First-principles data

When alpha-Si3N4 (P31c) (+1.2% biaxial strain in the (0001) plane) is calculated with PBE, the V/N is 11 Å^3/atom. In the lab, unstrained Si3N4 (P31c) shows a volume of 10.49 Å³/atom (diffraction). When monoclinic GeNiPtSi (P21/m) (fixed PtPdGeSi cell) is calculated with PBEsol, the density of states within about 0.2 eV of the Fermi energy is 0.381 states/eV per atom. We ran r2SCAN on orthorhombic MoNbRu4Ti2 (Pmmm) and found that its density of states within about 0.2 eV of the Fermi energy is 0.779 states/eV per atom. We ran revPBE on orthorhombic O5Ta2 (Pmmn) (uniaxial strain ∥ [001]: +1.5%) (remark: doubtful) and found that its directionally averaged hole effective mass (harmonic mean) is 2.323 m₀.